Calculated properties

1. ScP<sub>3</sub>O<sub>9</sub> (P-6c2, hexagonal): r2SCAN0 formation energy -2.76 eV per atom
2. CrRbCl<sub>3</sub> (Cmcm, orthorhombic): r2SCAN+U+rVV10 volume 25.7 Å³ per atom
3. Cu<sub>2</sub>IO<sub>6</sub> (C2/c, monoclinic): r2SCAN+rVV10 theoretical band gap 0.39 eV
4. Ti4Ag (I4/mmm), no spin: r2SCAN volume 17.2 Å³ per atom
5. Mg<sub>2</sub>OF<sub>2</sub> (P-3m1, trigonal): r2SCAN+rVV10 formation energy -3.45 eV per atom
6. Ir<sub>6</sub>Ti<sub>2</sub>B (Fm-3m, cubic): PBE density 16.68 g/cm³, cohesive energy 7.46 eV/atom, states at Fermi level 0.36 per eV per atom
7. CoCu<sub>2</sub>I<sub>4</sub> (P-42m, tetragonal): r2SCAN+U+rVV10 largest atomic moment 2.54 μB, magnetisation 0.00 T, lead of parallel spins over the best other order -8 meV per magnetic atom
8. vacancy-ordered double perovskite PtRb<sub>2</sub>Br<sub>6</sub>: an optimally tuned hybrid (PBE-based) tuned share of exact exchange at short range 39.9 %, spread of the Wannier function that it's tuned on 3.32 Å²
9. TiIn<sub>2</sub>Br<sub>6</sub> (Fm-3m, cubic): HSEsol formation energy -1.05 eV per atom
10. CsNaMgI4 (I-4): r2SCAN theoretical band gap 4.40 eV
11. Se<sub>4</sub>S<sub>4</sub> (P2/c, monoclinic): r2SCAN+rVV10 volume 27.9 Å³ per atom
12. Ba3SiS5 (I4/mcm): PBE formation energy -1.74 eV per atom
13. Mg<sub>2</sub>GeO<sub>4</sub> (Fd-3m, cubic): r2SCAN magnetic moment 0.00 μB per atom
14. Lu<sub>4</sub>Ba<sub>3</sub>O<sub>9</sub> (R32, rhombohedral): r2SCAN theoretical band gap 3.60 eV; vs experiment: Lu4Ba3O9 (R3): band gap = 5.64 eV (powder, diffuse reflectance)
15. SmCuP2 (I4/mmm): r2SCAN density 6.51 g/cm³, energy above competing phases 37 meV/atom, states at Fermi level 0.19 per eV per atom
16. MnMg<sub>2</sub>O<sub>3</sub> (I4/mmm, tetragonal): r2SCAN+U largest atomic moment 4.18 μB, magnetisation 0.00 T, lead of parallel spins over the best other order -61 meV per magnetic atom
17. Ni3In2 (P63/mmc): r2SCAN magnetic moment 0.00 μB per atom
18. Ba<sub>3</sub>Tl<sub>4</sub>O<sub>5</sub> (R3m, rhombohedral): r2SCAN+rVV10 density 8.38 g/cm³, cohesive energy 4.29 eV/atom
19. BiSnIn<sub>4</sub>Ce<sub>2</sub> (I4/mmm, tetragonal): r2SCAN magnetic moment 0.00 μB per atom
20. Cs2TlInF6 (Fm-3m): HSE06 theoretical band gap 5.33 eV
21. ZnLi<sub>2</sub>GeS<sub>4</sub> (Pc, monoclinic): r2SCAN magnetic moment 0.00 μB per atom
22. Si<sub>2</sub>O<sub>3</sub>(OH)<sub>2</sub>·2H<sub>2</sub>O (Cc, monoclinic): r2SCAN+rVV10 theoretical band gap 6.05 eV
23. ReW<sub>2</sub>VB<sub>4</sub> (Pmm2, orthorhombic): r2SCAN formation energy -0.47 eV per atom
24. PtBa<sub>2</sub>O<sub>2</sub> (R-3m, rhombohedral): HSE06 magnetic moment 0.00 μB per atom
25. Al<sub>2</sub>Be<sub>3</sub>EuO<sub>7</sub> (Cm, monoclinic): r2SCAN formation energy -3.09 eV per atom
26. Pd<sub>5</sub>K<sub>10</sub>Cl<sub>24</sub> (P4mm, tetragonal): HSEsol formation energy -1.43 eV per atom
27. RbAlSe<sub>2</sub>O<sub>8</sub> (C2/m, monoclinic): r2SCAN formation energy -1.42 eV per atom
28. Cr<sub>2</sub>InTlO<sub>8</sub> (C2/m, monoclinic): r2SCAN theoretical band gap 2.57 eV
29. Pb2LuSbO6 (R3): HSE06 theoretical least direct gap 4.13 eV
30. SrO (P63/mmc), temperature: 300: self-consistent phonons (a learned potential corrected by PBEsol, on DFT's structure as the potential relaxed it when warm) lowest static frequency in the superlattice at 300 K by SCPH in a potential corrected to PBEsol 37 cm⁻¹, static frequency of the softest mode that doubles the cell at 300 K by SCPH in a potential corrected to PBEsol 37 cm⁻¹, static frequency of the lowest optical mode at Γ at 300 K by SCPH in a potential corrected to PBEsol 64 cm⁻¹, anharmonicity σ at 300 K by SCPH in a potential corrected to PBEsol 0.23, volume at 300 K by SCPH in a potential corrected to PBEsol 16.93 Å³ per atom, vibrational free energy at 300 K by SCPH in a potential corrected to PBEsol 0.9 meV per atom; vs experiment: SrO (Fm-3m): volume = 14.99 Å³/atom (diffraction)
31. SF<sub>9</sub>As (P6<sub>3</sub>, hexagonal): r2SCAN+D4 volume 14.9 Å³ per atom
32. Au<sub>5</sub>MgCa (I-4m2, tetragonal): r2SCAN volume 19.4 Å³ per atom